PBEsol gives Sn2BiScSe2S3 (Cm) a theoretical energy band gap of 0.38 eV.

PBEsol predicts that UCu<sub>2</sub>Si<sub>2</sub> (I4/mmm) has a magnetization M of 0.00 μB/atom. In the lab, UCu2Si2 (I4/mmm) shows a saturation moment per atom of 0.31 μB (single crystal, 4.2 K, magnetisation).

PET-OMat-S (machine-learned potential) gives AgPS (Pnma) a mean atomic volume of 21.3 A^3/atom.

r2SCAN+D3(BJ) gives HfTa<sub>2</sub>Pt<sub>2</sub>S<sub>10</sub> (C2/m) ((001)-plane biaxial strain: +1.5%) a lattice parameter a of 13.24 Å, a unit cell dimension b of 3.532 Å, a length of lattice vector c of 13.08 Å, a theoretical density of 6.808 g/cm³, a mean nearest-neighbour distance of 2.414 Å and a smallest first-neighbour distance of platinum of 2.375 Å.

r2SCAN predicts that Pd<sub>2</sub>Co<sub>13</sub> (P-1) has a magnetization M of 1.66 μB/atom.

MACE-MPA-0 (machine-learned potential) gives Ag<sub>2</sub>SiSe<sub>3</sub> (P2<sub>1</sub>/c) a Voigt–Reuss–Hill shear modulus of 12.15 GPa, a polycrystalline Young's modulus (Hill) of 32.16 GPa, a ν (Hill average) of 0.323, a longitudinal sound speed in the polycrystalline material of 2.962 km/s, a transverse wave speed c<sub>T</sub> in a polycrystalline solid of 1.515 km/s and a Debye temperature from elastic constants of 172.5 K.

rev-vdW-DF2 gives InSH (Pm) (-1% uniaxial strain along [001]) an electron band mass of 0.31 m₀.

r2SCAN+SOC predicts that Ti<sub>3</sub>Rh (Cmcm) has a mean atomic volume of 15.6 A^3/atom.

r2SCAN predicts that Hf<sub>4</sub>NiGaN<sub>2</sub> (P-6m2) has a theoretical density of 12.26 g/cm³, a mean nearest-neighbour distance of 2.373 Å, a lattice parameter a of 3.189 Å, a length of lattice vector c of 13.39 Å and an average Hf-site bond length (3 nearest neighbors) of 2.246 Å.

rev-vdW-DF2 gives Au<sub>7</sub>Cu (I4/mmm) (remark: doubtful) a density of states within about 0.2 eV of the Fermi energy of 0.258 states/eV per atom.

PET-MAD-S 1.6 (machine-learned potential) gives ε1-Cu<sub>3</sub>Ge ((001)-plane biaxial strain: +2%) a mean atomic volume of 12.5 A^3/atom.

PBEsol gives Sr4Zr3TiO12 (P4/mmm) (at 2 GPa) (remark: doubtful) a hole effective mass m<sub>h</sub>* harmonically averaged over directions of 1.392 m₀.